DFT results

compound & space group & functional & mean atomic volume [Å^3/atom] & experimental value \\
\hline
MnPO4 (manganese(III) phosphate) & P21/c, #14 & r2SCAN+U+rVV10 & 13.5 & - \\
Be2PtPd & P4/mmm, #123 & r²SCAN & 11.2 & - \\
AlBaGe & P63/mmc, #194 & r²SCAN & 28.4 & - \\
NO3Br & P212121 & r2SCAN+rVV10 & 16.6 & - \\
AgInTe2 (silver indium telluride) & P-4m2, #115 & HSE06 & 34.1 & AgInTe2 (I-42d): volume 33.02 Å³/atom (diffraction) \\
BaLiBO3 & P21/c, #14 & r²SCAN & 12.6 & volume 12.51 Å³/atom (diffraction) \\
Y4Hf3O12 & P-1 & r²SCAN & 13.1 & - \\
CoGeSe3 & P42/mcm, #132 & r²SCAN & 25.1 & - \\
Li2ZrO3 (lithium zirconate) & C2/m, #12 & r²SCAN & 10.3 & - \\
FeGd3O6 & Cmc21, #36 & PBE & 14.1 & - \\
Li2TeI6 & P-31m & r2SCAN+rVV10 & 35.0 & - \\
Cs3TeBr & Cmcm, #63 & r2SCAN+rVV10 & 53.2 & - \\